PBEsol on HSE06 bands + spin-orbit coupling run on AlSb, +3% strain applied along the [110] axis finished: electron mobility averaged over all directions at 300 K = 230.6 cm²/(V s), electron mobility along the stress direction at 300 K = 518.9 cm²/(V s), average μ_e perpendicular to the stress direction at T = 300 K = 86.40 cm²/(V s), one-third of the trace of the hole mobility tensor at 300 K = 1011 cm²/(V s), hole mobility along the stress direction at 300 K = 478.2 cm²/(V s), 300 K mobility of holes averaged over directions perpendicular to the stress = 1278 cm²/(V s); vs experiment: unstrained AlSb (ZnS type, F-43m): electron mobility = 200 cm²/(V s); unstrained AlSb (cubic, F-43m): hole mobility = 420 cm²/(V s) (300 K)
PBEsol on HSE06 bands + spin-orbit coupling run on zinc-blende SnC finished: electron mobility averaged over all directions at 300 K = 7379 cm²/(V s), one-third of the trace of the hole mobility tensor at 300 K = 280.2 cm²/(V s)
PBEsol on HSE06 bands + spin-orbit coupling run on AlAs, (110) in-plane biaxial strain of +1.5% finished: electron mobility averaged over all directions at 300 K = 411.1 cm²/(V s), average in-plane electron mobility at 300 K (strain plane) = 438.2 cm²/(V s), out-of-plane electron mobility at 300 K under in-plane strain = 356.9 cm²/(V s), one-third of the trace of the hole mobility tensor at 300 K = 316.4 cm²/(V s), mean in-plane hole mobility at 300 K (plane of strain) = 149.3 cm²/(V s), p-type carrier mobility at 300 K, perpendicular to the plane of applied strain = 650.5 cm²/(V s); vs experiment: unstrained AlAs (F-43m): hole mobility = 100 cm²/(V s) (300 K); unstrained AlAs (cubic, F-43m): electron mobility = 180 cm²/(V s) (300 K)
PBEsol on HSE06 bands + spin-orbit coupling run on GeSiC2 (P-4m2, no. 115), (100) in-plane biaxial strain of +1% (remark: doubtful) finished: electron mobility averaged over all directions at 300 K = 1219 cm²/(V s), average in-plane electron mobility at 300 K (strain plane) = 1362 cm²/(V s), out-of-plane electron mobility at 300 K under in-plane strain = 934.4 cm²/(V s), one-third of the trace of the hole mobility tensor at 300 K = 493.7 cm²/(V s), mean in-plane hole mobility at 300 K (plane of strain) = 233.6 cm²/(V s), p-type carrier mobility at 300 K, perpendicular to the plane of applied strain = 1014 cm²/(V s)
PBEsol on HSE06 bands + spin-orbit coupling run on 3C-SiC (F-43m, no. 216), (110) in-plane biaxial strain of +2% finished: electron mobility averaged over all directions at 300 K = 1885 cm²/(V s), average in-plane electron mobility at 300 K (strain plane) = 1996 cm²/(V s), out-of-plane electron mobility at 300 K under in-plane strain = 1663 cm²/(V s), one-third of the trace of the hole mobility tensor at 300 K = 389.2 cm²/(V s), mean in-plane hole mobility at 300 K (plane of strain) = 171.6 cm²/(V s), p-type carrier mobility at 300 K, perpendicular to the plane of applied strain = 824.4 cm²/(V s); vs experiment: unstrained SiC (3C, F-43m): electron mobility = 1000 cm²/(V s) (low field), hole mobility = 100 cm²/(V s) (298 K)
PBEsol on HSE06 bands + spin-orbit coupling run on InAlN2 (R3m, no. 160), (0001) in-plane biaxial strain of +0.5% finished: electron mobility averaged over all directions at 300 K = 1231 cm²/(V s), average in-plane electron mobility at 300 K (strain plane) = 1167 cm²/(V s), out-of-plane electron mobility at 300 K under in-plane strain = 1358 cm²/(V s), one-third of the trace of the hole mobility tensor at 300 K = 51.73 cm²/(V s), mean in-plane hole mobility at 300 K (plane of strain) = 70.36 cm²/(V s), p-type carrier mobility at 300 K, perpendicular to the plane of applied strain = 14.47 cm²/(V s)
PBEsol on HSE06 bands + spin-orbit coupling run on cubic BAs, (001) in-plane biaxial strain of +2% finished: electron mobility averaged over all directions at 300 K = 1969 cm²/(V s), average in-plane electron mobility at 300 K (strain plane) = 2735 cm²/(V s), out-of-plane electron mobility at 300 K under in-plane strain = 437.3 cm²/(V s), one-third of the trace of the hole mobility tensor at 300 K = 8208 cm²/(V s), mean in-plane hole mobility at 300 K (plane of strain) = 8517 cm²/(V s), p-type carrier mobility at 300 K, perpendicular to the plane of applied strain = 7591 cm²/(V s)
PBEsol on HSE06 bands + spin-orbit coupling run on rock-salt SrS (Fm-3m), -1.5% biaxial strain in the (001) plane finished: electron mobility averaged over all directions at 300 K = 60.81 cm²/(V s), average in-plane electron mobility at 300 K (strain plane) = 60.07 cm²/(V s), out-of-plane electron mobility at 300 K under in-plane strain = 62.28 cm²/(V s)
PBEsol on HSE06 bands + spin-orbit coupling run on MgGeN2 (R3m, no. 160) finished: electron mobility averaged over all directions at 300 K = 882.8 cm²/(V s), in-plane (basal) electron mobility at 300 K = 983.2 cm²/(V s), μ_n (∥ c, T = 300 K) = 681.9 cm²/(V s), average in-plane electron mobility at 300 K (strain plane) = 983.2 cm²/(V s), out-of-plane electron mobility at 300 K under in-plane strain = 681.9 cm²/(V s)
PBEsol on HSE06 bands + spin-orbit coupling run on cubic ZnS finished: electron mobility averaged over all directions at 300 K = 460.0 cm²/(V s), one-third of the trace of the hole mobility tensor at 300 K = 47.99 cm²/(V s); vs experiment: electron mobility = 165 cm²/(V s) (cubic, 300 K), hole mobility = 10 cm²/(V s) (β, zincblende)
PBEsol on HSE06 bands + spin-orbit coupling run on HfPtSi (F-43m, no. 216), (111) in-plane biaxial strain of +1.5% finished: electron mobility averaged over all directions at 300 K = 52.40 cm²/(V s), average in-plane electron mobility at 300 K (strain plane) = 55.36 cm²/(V s), out-of-plane electron mobility at 300 K under in-plane strain = 46.47 cm²/(V s), one-third of the trace of the hole mobility tensor at 300 K = 206.5 cm²/(V s), mean in-plane hole mobility at 300 K (plane of strain) = 130.9 cm²/(V s), p-type carrier mobility at 300 K, perpendicular to the plane of applied strain = 357.7 cm²/(V s)
PBEsol on HSE06 bands + spin-orbit coupling run on CdTe, +3% strain applied along the [001] axis finished: electron mobility averaged over all directions at 300 K = 1293 cm²/(V s), electron mobility along the stress direction at 300 K = 1290 cm²/(V s), average μ_e perpendicular to the stress direction at T = 300 K = 1295 cm²/(V s), one-third of the trace of the hole mobility tensor at 300 K = 135.6 cm²/(V s), hole mobility along the stress direction at 300 K = 101.6 cm²/(V s), 300 K mobility of holes averaged over directions perpendicular to the stress = 152.5 cm²/(V s); vs experiment: unstrained CdTe (F-43m): electron mobility = 1050 cm²/(V s) (295 K); unstrained CdTe (zincblende, F-43m): hole mobility = 104 cm²/(V s)
PBEsol on HSE06 bands + spin-orbit coupling run on AlBN2 (P3m1, no. 156) finished: electron mobility averaged over all directions at 300 K = 134.7 cm²/(V s), in-plane (basal) electron mobility at 300 K = 95.59 cm²/(V s), μ_n (∥ c, T = 300 K) = 212.9 cm²/(V s)
PBEsol on HSE06 bands + spin-orbit coupling run on ZnGeN2 (R-3m, no. 166) (remark: doubtful) finished: electron mobility averaged over all directions at 300 K = 217.7 cm²/(V s), in-plane (basal) electron mobility at 300 K = 232.5 cm²/(V s), μ_n (∥ c, T = 300 K) = 188.3 cm²/(V s), average in-plane electron mobility at 300 K (strain plane) = 232.5 cm²/(V s), out-of-plane electron mobility at 300 K under in-plane strain = 188.3 cm²/(V s), one-third of the trace of the hole mobility tensor at 300 K = 65.32 cm²/(V s); vs experiment: ZnGeN2 (phase not stated): electron mobility = 17 cm²/(V s) (298 K, Hall mobility, highest among MOCVD films on sapphire, unintentional n-type 2e18-2e19 cm-3), electron mobility = 17 cm²/(V s) (highest obtained, unintentionally n-type, defective film on sapphire)
PBEsol on HSE06 bands + spin-orbit coupling run on zinc-blende GaSb (F-43m) finished: electron mobility averaged over all directions at 300 K = 35330 cm²/(V s), average in-plane electron mobility at 300 K (strain plane) = 35330 cm²/(V s), out-of-plane electron mobility at 300 K under in-plane strain = 35330 cm²/(V s), one-third of the trace of the hole mobility tensor at 300 K = 933.6 cm²/(V s), mean in-plane hole mobility at 300 K (plane of strain) = 933.6 cm²/(V s), p-type carrier mobility at 300 K, perpendicular to the plane of applied strain = 933.6 cm²/(V s); vs experiment: electron mobility = 4000 cm²/(V s) (sphalerite, 298 K), hole mobility = 1400 cm²/(V s) (sphalerite, 298 K)
PBEsol on HSE06 bands + spin-orbit coupling run on AlBPSb (P3m1, no. 156), +0.8% strain applied along the [0001] axis finished: electron mobility averaged over all directions at 300 K = 657.1 cm²/(V s), electron mobility along the stress direction at 300 K = 837.2 cm²/(V s), average μ_e perpendicular to the stress direction at T = 300 K = 567.0 cm²/(V s), one-third of the trace of the hole mobility tensor at 300 K = 1169 cm²/(V s), hole mobility along the stress direction at 300 K = 421.4 cm²/(V s), 300 K mobility of holes averaged over directions perpendicular to the stress = 1543 cm²/(V s)